With optB88-vdW, we obtain for BiSb5Se3Te6 [P3m1, trigonal] a calculated largest energy gap near the Fermi level of 0.218 eV and a calculated energy gap between occupied and unoccupied states of 0.218 eV. Calculations on an atomically thin sheet of Cu2CrSe4 with r2SCAN meta-GGA yield a calculated largest energy gap near the Fermi level of 0.262 eV and a calculated energy gap between occupied and unoccupied states of 0.262 eV. With r2SCAN meta-GGA, we obtain for a neutral vacant Sb site (Va_Sb) (site 1 of 2) in Ga8As5Sb3 [Pmm2, orthorhombic] (cell size N_atoms = 32) a mean outward NN displacement Δr around the defect of -0.256 Å and a maximum host-atom displacement of 0.721 Å. Calculations on Cs4KLiFe2F12 [R-3m, rhombohedral] with r2SCAN meta-GGA yield an a-axis length of 6.336 Å and a c-axis lattice parameter of 30.88 Å. In experiments on undoped Sc2O3 (Ia-3), the band gap is 6.3 eV. Calculations on Sc-site Au (Au_Sc) (site 2 of 3) in monoclinic scandium oxide (1 in every 12 substituted) with r2SCAN meta-GGA yield a calculated largest energy gap near the Fermi level of 2.667 eV and a calculated energy gap between occupied and unoccupied states of 2.667 eV. With HSE12, we obtain for RhPt5 [Cmmm, orthorhombic] a calculated E_gap of 0.00 eV. With PET-MAD-S 1.6 (machine-learned potential), we obtain for the Y2Pd6B(0001) surface [R-3m, rhombohedral] (13.9 Å thin film) (remark: doubtful) a surface energy γ of 1.34 J m⁻². With DFT-LDA, we obtain for Pd substituting for Ir in Y2IrRh [Fm-3m] (1 in 8) (remark: doubtful: it includes the strain energy of another functional's geometry) an energy of substitution of -0.07 eV. Calculations on S-site O (O_S) in AuGaS2 [R-3m, rhombohedral] (1 in every 14 substituted) with GGA-PBEsol yield an energy of substitution of -0.87 eV. Calculations on a neutral vacant Si site (Va_Si) in Cr2Si2O7 [C2/m, monoclinic] (cell size N_atoms = 33) with r2SCAN meta-GGA (remark: not the ground state) yield a mean outward NN displacement Δr around the defect of 0.127 Å and a maximum host-atom displacement of 0.332 Å. Calculations on the (010) surface of AuCuSn3 [P-1] (13.8 Å film) with GGA-PBEsol yield a mean nearest-neighbour (NN) spacing of 2.717 Å, a slab thickness d between the centres of the outermost atoms of 11.85 Å and a shortest interatomic distance of 2.571 Å. Calculations on the (11-20) surface of MgZnIn [P-6m2] (13.9 Å film) with r2SCAN meta-GGA yield a density of states within about 0.2 eV of the Fermi energy of 0.391 states/eV per atom.